Computed values

## Sn2PtS2Se4 (Cm), P substituting for S (next to 2 Pt and 1 Sn), 1 in 6
DFT-LDA results
remark: doubtful: it includes the strain energy of another functional's geometry
substitution energy: 0.91 eV

## Sn2Ge3Si7 (P3m1), Ga substituting for Si (site 5 of 7), 1 in 21
GGA-PBEsol results
density of states within about 0.4 eV of the Fermi level: 0.095 states/eV per atom

## GeSc2Se2Te2 (Imm2), (100) surface, 14.0 Å film
GGA-PBEsol results
mean distance to the nearest neighbour: 2.657 Å
distance between the film's outermost nuclei: 12.39 Å
shortest distance between two atoms: 2.545 Å

## diamond-cubic Ge (Fd-3m)
WC results
volume: 23.0 Å³/atom
measured: volume 22.63 Å³/atom (diffraction)

## Ge₃Si₅ (Pm, No. 6), neutral interstitial Si, germanium-rich, 32 atoms/cell
GGA-PBE results
remark: doubtful
formation energy: 3.47 eV

## TaMoO₄ (P-6m2, No. 187)
GGA-PBE results
remark: doubtful
density of states within about 0.4 eV of the Fermi level: 0.344 states/eV per atom

## HfSn2S5Se (Cm)
PET-OMAD-S+D3(BJ) (machine-learned potential) results
bulk modulus: 44 GPa

## SrCaC₂H₄O₆Cl₂ (Cm, No. 8)
GGA-PBE results
remark: doubtful: it includes the strain energy of another functional's geometry
energy of mixing from CaCH2O3Cl and SrCH2O3Cl in the C2/m structure: 1.324 meV/atom